{"compound": "triclinic BiNiO5As", "space_group": "No. 2", "method": "r2SCAN+U", "largest atomic magnetic moment [μ_B]": 1.71, "saturation magnetisation μ_0M_s [T]": 0.00, "energy by which FM order is favored over the best competing order [meV per magnetic atom]": -4}
{"compound": "rhombohedral La3Ca5Se8", "space_group": "No. 166", "method": "r2SCAN meta-GGA", "G-modulus [GPa]": 35, "elastic modulus (E) [GPa]": 88}
{"compound": "orthorhombic Sb2Se2S", "space_group": "No. 62", "method": "r2SCAN+rVV10", "calculated E_gap [eV]": 1.23, "measured": "Sb2Se2S (alloy, Pnma): band gap 1.25 eV (nanostructure, optical absorption)"}
{"compound": "pyroxene NaGe2VO6", "method": "derived from the RPA on the spins' coupling (on r2SCAN+U's orbitals)", "remark": "too small to rank the orders", "RPA stabilization energy of the lowest antiferro- or ferrimagnetic order over FM [meV per magnetic atom]": 4.9}
{"compound": "orthorhombic Pt2YSi(110) surface", "space_group": "No. 62", "method": "r2SCAN meta-GGA", "vacuum work function [eV]": 4.09}
{"compound": "hexagonal RhScGe", "space_group": "No. 189", "method": "r2SCAN+rVV10", "formation energy from the elements [eV/atom]": -1.07}
{"compound": "monoclinic VY3Li4O8", "space_group": "No. 5", "method": "r2SCAN+U", "bipolar energy splitting [eV]": 0.00}
{"compound": "infinite-layer CuCaO2", "method": "r2SCAN meta-GGA", "volume per atom [Å³ per atom]": 11.6}
{"compound": "tetragonal AlMo3V4(100) surface", "space_group": "No. 123", "method": "r2SCAN meta-GGA", "surface formation energy [J/m2]": 2.65}
{"compound": "hexagonal Pb2Fe9Ge7", "space_group": "No. 191", "method": "r2SCAN meta-GGA", "r²SCAN-calculated μ_0M_s [T]": 0.00}
{"compound": "L10 NiFe", "space_group": "No. 123", "method": "r2SCAN meta-GGA", "bulk modulus [GPa]": 196}
{"compound": "orthorhombic Ga3Ca4Ge", "space_group": "No. 25", "method": "r2SCAN meta-GGA", "formation energy from the elements [eV/atom]": -0.61}
{"compound": "orthorhombic Sn4CoGd2", "space_group": "No. 62", "system": "double counting: fixed, bands: pbesol, kelvin: 600", "method": "PBEsol+DMFT at 600 K with a fixed double counting", "relative DMFT spectral weight of the magnetic ions at the poorer gap edge (taken as 0 for no gap or a gap set by a wide band) [%]": 0.00}
{"compound": "hexagonal Co3Si", "space_group": "No. 194", "method": "r2SCAN meta-GGA", "theoretical density [g/cc]": 8.03, "ΔE vs. competing phases [meV atom⁻¹]": 96, "cohesive energy Ec [eV/atom]": 4.86, "electronic density of states at the Fermi level N(EF) [per eV per atom]": 0.57}
{"compound": "ZrSnF6", "space_group": "P2/c", "method": "HSE06 hybrid DFT", "calculated minimum direct band gap [eV]": 5.03}
{"compound": "rhombohedral TlGe3SbTe5", "space_group": "No. 160", "method": "r2SCAN+rVV10", "theoretical density [g/cc]": 6.69, "ΔE vs. competing phases [meV atom⁻¹]": 26, "cohesive energy Ec [eV/atom]": 3.10}
{"compound": "orthorhombic rubidium hydroxide", "space_group": "No. 36", "method": "HSE06 hybrid DFT", "calculated minimum direct band gap [eV]": 5.32}
{"compound": "tetragonal Nb4Ra4O11", "space_group": "No. 123", "method": "r2SCAN meta-GGA", "G-modulus [GPa]": 89, "elastic modulus (E) [GPa]": 224}
{"compound": "hexagonal Ti5Ge3", "space_group": "No. 193", "method": "r2SCAN meta-GGA", "G-modulus [GPa]": 89, "elastic modulus (E) [GPa]": 220}
{"compound": "tetragonal RhSrSiN", "space_group": "No. 129", "method": "r2SCAN meta-GGA", "theoretical density [g/cc]": 5.73, "cohesive energy Ec [eV/atom]": 5.35, "electronic density of states at the Fermi level N(EF) [per eV per atom]": 0.077}
{"compound": "cubic Al16Fe7Ti6", "space_group": "No. 225", "method": "r2SCAN+DMFT at 600 K with a fixed double counting, paramagnetic", "charge gap of the paramagnetic DMFT solution [eV]": 0.0, "instantaneous local moment from dynamical mean-field theory [μ_B]": 1.728, "DMFT persistent local moment [μ_B]": 0.55}
{"compound": "LaRu2Si2", "space_group": "I4/mmm", "system": "no spin", "method": "r2SCAN meta-GGA", "theoretical density [g/cc]": 7.38, "cohesive energy Ec [eV/atom]": 6.12, "electronic density of states at the Fermi level N(EF) [per eV per atom]": 0.371}
{"compound": "2H-YCuO2", "space_group": "P63/mmc", "method": "r2SCAN+U+rVV10", "volume per atom [Å³ per atom]": 15.2}
{"compound": "cubic GaSc3C", "space_group": "No. 221", "method": "r2SCAN meta-GGA", "theoretical density [g/cc]": 4.04, "ΔE vs. competing phases [meV atom⁻¹]": -154, "cohesive energy Ec [eV/atom]": 5.29, "electronic density of states at the Fermi level N(EF) [per eV per atom]": 0.07}